{"compound": "Bi2Se3", "system": "sheet", "method": "HSE06", "calculated minimum vertical band gap [eV]": 1.798}
{"compound": "orthorhombic Nb3Zr", "space_group": "Cmmm", "system": "+2.4% biaxial strain in the (001) plane", "method": "ADP (force field)", "remark": "doubtful: it relaxed to a cell whose proportions differ from the given one's by over 8%", "E_strained − E_unstrained [meV/atom]": 13.88, "average in-plane normal stress (+ tensile, − compressive) [GPa]": 4.852}
{"compound": "monoclinic Co2Ni", "space_group": "Cm", "system": "+3% uniaxial strain along [001], other dimensions held", "method": "vdW-DF-cx", "net magnetic moment μ [Bohr magnetons per atom]": 1.31}
{"compound": "tetragonal LaNiSi", "space_group": "I41md", "system": "-2% biaxial strain in the (001) plane", "method": "LDA", "lattice parameter a [Å]": 4.031, "lattice parameter c [Å]": 13.91, "D_calc [g/cm^3]": 6.631, "average nearest-neighbor distance [Å]": 2.559, "minimum first-shell coordination distance d_min of Ni [Å]": 2.317, "longest Ni bond length in the first coordination shell [Å]": 2.335, "observed": "unstrained LaNiSi (I41md): a = 4.178, c = 14.066 Å (powder XRD)"}
{"compound": "monoclinic Se6Te2V3Zr", "space_group": "Pm", "method": "PBE+D3(BJ)", "average nearest-neighbor distance at the 6-coordinate V site [Å]": 2.564}
{"compound": "orthorhombic Mo2Si6W", "space_group": "C222", "system": "-4.5% uniaxial strain along [010]", "method": "r2SCAN", "E_strained − E_unstrained [meV/atom]": 39.73, "uniaxial normal stress (compression negative) [GPa]": -22.29}
{"compound": "tetragonal ordered CsBr0.5I0.5", "space_group": "P4/mmm", "method": "LDA", "formation energy [eV per atom]": -2.24}
{"compound": "cubic Mo", "space_group": "Im-3m", "method": "PBEsol", "bulk elastic modulus [GPa]": 282, "observed": "bulk modulus = 261.2 GPa (bcc, polycrystal, 293 K)"}